Calculated properties

Crystal  Space group  experimental value  Method  E_form [eV atom⁻¹]
ZrOSe  No. 129  -  r²SCAN+rVV10  -2.7
HgMo3Te3  P63/m  -  BEEF-vdW  -0.2
La7C36O6  No. 162  -  r²SCAN+rVV10  -0.8
GaInTe2  No. 187  -  optB86b-vdW  -0.3
wurtzite BeTe  No. 186  -  HSE06+D3  -0.4
Cd2TeS  No. 33  -  DFT (r2SCAN)  -0.7
Mn5O4  No. 8  -  DFT (r2SCAN)  -1.5
Ga18La12Cs5Ge10  No. 25  -  r²SCAN+rVV10  -0.7
LuAlB2O6  No. 148  -  DFT (r2SCAN)  -3.1
Nb3TiC4  No. 65  -  DFT (r2SCAN)  -0.7
FeB  No. 187  FeB (Pnma): formation enthalpy = -71.2 kJ/mol (powder, 298 K)  DFT (r2SCAN)  0.1
NbRu2Ge  No. 139  -  r²SCAN-L  -0.3
Ag7ZnGa7TcTe4S12  P1  -  DFT (r2SCAN)  -0.5
In2Se5  No. 12  -  r²SCAN+rVV10  -0.4
MoO2  No. 87  MoO2 (monoclinic, P21/c): formation enthalpy = -586 kJ/mol (298 K)  r²SCAN+U  -1.9
Pd6YCa  No. 225  -  DFT (r2SCAN)  -0.7